First-principles data

Formula  Space group  System  Functional  Volume [Å^3/atom]  experimental value
monoclinic BiTaO4  P2_1, no. 4  -  r2SCAN+D3  13.7  BiTaO4 (Pnna): volume = 13.72 Å³/atom (diffraction)
triclinic CsSb(CO3)F2  P1, no. 1  -  PBE0  19.8  -
orthorhombic MoO2Br2  Fmm2, no. 42  -  optB86b-vdW  22.6  -
tetragonal BiOI  P4/nmm  -  HSE06+D3  23.2  volume = 24.16 Å³/atom (diffraction)
cubic LiLaAu2  Fm-3m, no. 225  -  DFT (PBE)  23.1  -
orthorhombic Ta2Pt2GaAl  Cmcm, no. 63  -  HSE06 hybrid DFT  15.5  -
orthorhombic Ge2As2SeCl4  Imm2, no. 44  -  r2SCAN+D4  28.8  -
orthorhombic BaSr2SiO  Imma, no. 74  -  r2SCAN meta-GGA  27.5  -
Ba2ZrSnO6  P4/mmm  -  r2SCAN meta-GGA  14.5  -
monoclinic Ba4Ti3SnO12  Cm, no. 8  spin-unpolarized  r2SCAN+rVV10  13.0  -
trigonal BiAuTe  P3m1, no. 156  -  r2SCAN+D4  26.9  -
trigonal CsAl(SeO4)2  P-3, no. 147  -  r2SCAN meta-GGA  16.0  -